First-principles data

At the r²SCAN level, orthorhombic Ba2Zn4Bi3P (space group C222) shows a density of states N(E) averaged over approximately EF ± 0.4 eV of 0.297 states/eV per atom, a highest Γ-point phonon frequency of the simulation cell of 200.5 cm^-1 and an E_mix (ref. BaZn2Bi2 and BaZn2P2, both I4/mmm) of 31.39 meV/atom.
According to AM05, monoclinic Sc2AsS (space group C2/m) has a density of states N(E) averaged over approximately EF ± 0.4 eV of 0.412 states/eV per atom.
At the BLYP level, triclinic Y3Zr3Sb2As4 (space group P-1) shows a density of states N(E) averaged over approximately EF ± 0.4 eV of 0.459 states/eV per atom.
At the r²SCAN level, orthorhombic In2Ga2NP2As (space group Pmm2) shows a density of states N(E) averaged over approximately EF ± 0.4 eV of 0.026 states/eV per atom, a highest Γ-point phonon frequency of the simulation cell of 509.3 cm^-1 and an E_mix (ref. In4NP2As and Ga4NP2As, both Pmm2) of 48.67 meV/atom.
According to PBEsol, tetragonal Ta2WZn (space group P4/mmm) has a density of states N(E) averaged over approximately EF ± 0.4 eV of 0.484 states/eV per atom and a highest Γ-point phonon frequency of the simulation cell of 221.2 cm^-1.
At the rev-vdW-DF2 level, rhombohedral MnRu2Sb (space group R-3m) shows a density of states N(E) averaged over approximately EF ± 0.4 eV of 0.575 states/eV per atom and a maximum local spin moment of 3.447 μ_B. Experimentally, MnRu2Sb (Fm-3m) has an ordered moment of 4.4 μB (for Mn, neutron diffraction).
At the r²SCAN level, orthorhombic MgLaAgGe2 (space group F222) shows a density of states N(E) averaged over approximately EF ± 0.4 eV of 0.416 states/eV per atom and a highest Γ-point phonon frequency of the simulation cell of 268.1 cm^-1.
At the HSE06 level, tetragonal Ce4Mn4Si3Ge (space group I4mm) shows a density of states N(E) averaged over approximately EF ± 0.4 eV of 0.718 states/eV per atom and an E_mix (ref. CeMnSi and CeMnGe, both P4/nmm) of 1.353 meV/atom.
According to AM05, Ru5Ge (space group P2/m) has a density of states N(E) averaged over approximately EF ± 0.4 eV of 1.065 states/eV per atom.
According to PBEsol, cubic Ga4P3N (space group Pm-3m) has a density of states N(E) averaged over approximately EF ± 0.4 eV of 0.449 states/eV per atom and a highest Γ-point phonon frequency of the simulation cell of 332.3 cm^-1.
According to TM, PdNiSn4 (space group P4/mmm) has a density of states N(E) averaged over approximately EF ± 0.4 eV of 0.395 states/eV per atom.
According to HSE06, tetragonal Ag4O3 (space group I4_1/amd) has a density of states N(E) averaged over approximately EF ± 0.4 eV of 0.313 states/eV per atom.
At the r²SCAN level, monoclinic CaAg2 (space group C2/m) shows a density of states N(E) averaged over approximately EF ± 0.4 eV of 0.369 states/eV per atom.
According to SCAN, Mg3Cu3S4Te2 (space group P3m1) (at 1 GPa) has a density of states N(E) averaged over approximately EF ± 0.4 eV of 0.558 states/eV per atom.
According to r²SCAN, 4H(a)-tantalum diselenide has a density of states N(E) averaged over approximately EF ± 0.4 eV of 0.634 states/eV per atom.
At the LAK level, tetragonal RuPt3Cu2Al6 (space group I4mm) shows a density of states N(E) averaged over approximately EF ± 0.4 eV of 0.293 states/eV per atom.